cubic Y2O3 (Ia-3) by MACE-MPA-0 (machine-learned potential) -> polycrystalline longitudinal elastic wave velocity v_l 6.709 km/s, speed of sound (shear waves, polycrystal) 3.579 km/s, θ_D from the mean sound velocity 479.1 K; vs lab value: longitudinal speed of sound 6.931 km/s (polycrystal, 99.7% dense, ultrasonic), transverse speed of sound 3.609 km/s (cubic, polycrystal, 298 K, resonance), Debye temperature 460 K (bixbyite)
Sr₄Te₃Se (Pm3̄m), at the lattice parameters of Ca₄Te₃Se by SevenNet-0 (machine-learned potential) -> polycrystalline longitudinal elastic wave velocity v_l 4.421 km/s, speed of sound (shear waves, polycrystal) 2.146 km/s, θ_D from the mean sound velocity 227.5 K
TaSTe (F4̄3m) by PET-OMat-S (machine-learned potential) (remark: doubtful: the cell is unstable against strain in DFT) -> polycrystalline longitudinal elastic wave velocity v_l 3.177 km/s, speed of sound (shear waves, polycrystal) 1.401 km/s, θ_D from the mean sound velocity 161.4 K
indium gallium aluminum nitride In₂Ga₂AlN₅ (C222) by GFN1-xTB (tight binding) -> polycrystalline longitudinal elastic wave velocity v_l 5.151 km/s, speed of sound (shear waves, polycrystal) 2.724 km/s, θ_D from the mean sound velocity 373.0 K
zinc aluminate spinel (Fd3̄m) by SevenNet-0 (machine-learned potential) -> polycrystalline longitudinal elastic wave velocity v_l 8.285 km/s, speed of sound (shear waves, polycrystal) 4.486 km/s, θ_D from the mean sound velocity 697.2 K
MgZnIn₄N₄F₄ (F4̄3m) by SevenNet-0 (machine-learned potential) -> polycrystalline longitudinal elastic wave velocity v_l 4.593 km/s, speed of sound (shear waves, polycrystal) 2.125 km/s, θ_D from the mean sound velocity 291.4 K
cubic K2SnBr6 (Fm-3m) by PET-OMat-S+D3(BJ) (machine-learned potential) -> polycrystalline longitudinal elastic wave velocity v_l 2.556 km/s, speed of sound (shear waves, polycrystal) 1.375 km/s, θ_D from the mean sound velocity 142.8 K
InAl3Sb2As2 (Amm2) by PBE+D4 -> polycrystalline longitudinal elastic wave velocity v_l 4.711 km/s, speed of sound (shear waves, polycrystal) 2.629 km/s, θ_D from the mean sound velocity 289.4 K